Calculated properties

Task: estimate the GLLB-SC result for ordered Sn₀.₂₅Ge₀.₇₅Se₀.₅S₀.₂₅Te₀.₂₅ [Pm].
Answer: calculated VBM–CBM gap 0.90 eV

Q: What does HSEsol+SOC give for ZrPtS3Te [P3m1]?
A: The calculated VBM–CBM gap is 0.47 eV.

Q: What does DFT-HSE06 give for IrPdGe [P6̄2m]?
A: The calculated VBM–CBM gap is 0.00 eV.

Q: What does DFT-HSE06 give for NbCo4Al [F-43m] (+1.5% uniaxial strain along [001])?
A: The calculated VBM–CBM gap is 0.00 eV.

Task: estimate the M06-HF result for CdSiN2 [I-42d] (at 2 GPa).
Answer: calculated VBM–CBM gap 9.53 eV

Q: What does r²SCAN+D3(BJ)-ATM give for Cs₄BeAs₂ [R3̄m]?
A: The calculated VBM–CBM gap is 1.29 eV.

Q: What does HSEsol give for Ta₂Fe [P3̄m1] (at 2.5 GPa)?
A: The calculated VBM–CBM gap is 0.00 eV.

Q: What does DFT-PBEsol give for AtCl3 [Cmc21] (+5.4% shear strain between [100] and [001])?
A: The calculated VBM–CBM gap is 1.19 eV.

Q: What does LDA+SOC give for WC-type ZrS?
A: The calculated VBM–CBM gap is 0.00 eV.
When ZrS (NaCl type, Fm-3m) is measured, the band gap is 0 eV (a metal, no gap).

Q: What does revM06 give for half-Heusler LaPtBi?
A: The calculated VBM–CBM gap is 0.82 eV.

Q: What does vdW-DF3-opt2 give for Ta2CSi [Pmc21]?
A: The calculated VBM–CBM gap is 0.00 eV.

Task: estimate the DFT-HSE06 result for CaSe₃ [Aea2] (on the lattice of CaS3).
Answer: calculated VBM–CBM gap 0.73 eV

Task: estimate the HISS result for Ti₂SnS₂Se₄ [P3m1] (on the lattice of Hf2SnS2Se4).
Answer: calculated VBM–CBM gap 1.09 eV

Q: What does DFT-HSE06 give for SnSi₅ [Imm2]?
A: The calculated VBM–CBM gap is 0.86 eV.

Task: estimate the PBE0 result for ordered AlAs₀.₂₅Sb₀.₇₅ [P3m1] (+1.5% uniaxial strain along [0001]).
Answer: calculated VBM–CBM gap 1.57 eV

Q: What does DFT-HSE06 give for Ta4Nb7Mo [I4/mmm]?
A: The calculated VBM–CBM gap is 0.00 eV.

Task: estimate the DFT (LDA) result for YScCuAg [F4̄3m].
Answer: calculated VBM–CBM gap 0.00 eV

Q: What does HSEsol+SOC give for ZrHf₂CuN [P4/mmm]?
A: The calculated VBM–CBM gap is 0.00 eV.

Task: estimate the DFT-HSE06 result for Cu3Ni3Sn2 [Fmmm] (+3% biaxial strain in the (100) plane).
Answer: calculated VBM–CBM gap 0.00 eV

Task: estimate the DD-RSH-CAM result for LiScNiPb [F4̄3m].
Answer: calculated VBM–CBM gap 0.26 eV

Task: estimate the DFT (LDA) result for ordered NaMg₀.₅Hg₀.₅F₃ [R3] (+0.5% uniaxial strain along [1-100]).
Answer: calculated VBM–CBM gap 3.12 eV

Task: estimate the vdW-DF-cx result for ZnSi [Pnma].
Answer: calculated VBM–CBM gap 0.00 eV

Task: estimate the GW (G₀W₀@r²SCAN) result for AgInTe₂ [I4̄2m] (+1% biaxial strain in the (110) plane).
Answer: calculated VBM–CBM gap 1.81 eV
Experimentally, unstrained AgInTe2 (I-42d) has a band gap of 1.04 eV.

Q: What does DFT-HSE06 give for Ag₃AuS₂ [R3̄m]?
A: The calculated VBM–CBM gap is 2.79 eV.

Task: estimate the DFT (LDA) result for ordered Al₀.₂₅In₀.₇₅Te₂ [Cm].
Answer: calculated VBM–CBM gap 0.00 eV

Q: What does DFT-HSE06 give for NbVPt₈ [Cmmm]?
A: The calculated VBM–CBM gap is 0.00 eV.

Task: estimate the r²SCAN+rVV10 result for Ir₂Cu₂Pt [C2/m].
Answer: calculated VBM–CBM gap 0.00 eV

Q: What does DFT-HSE06 give for Ag₂ZnSiO₄ [Pc]?
A: The calculated VBM–CBM gap is 2.24 eV.

Q: What does HSE12s give for Hg3Zn2Se2Te3 [Imm2]?
A: The calculated VBM–CBM gap is 0.42 eV.

Task: estimate the r²SCAN+D4 result for InSbS₃ [C2/m].
Answer: calculated VBM–CBM gap 1.32 eV

Q: What does DFT-HSE06 give for ZrSe₂ [P2₁/m] (on the lattice of ZrS2)?
A: The calculated VBM–CBM gap is 0.75 eV.
As measured, unstrained ZrSe2 (1T, P-3m1) has a band gap of 1.1 eV.

Q: What does DSH give for Ba₂LaSbO₆ [Fm3̄m]?
A: The calculated VBM–CBM gap is 7.12 eV.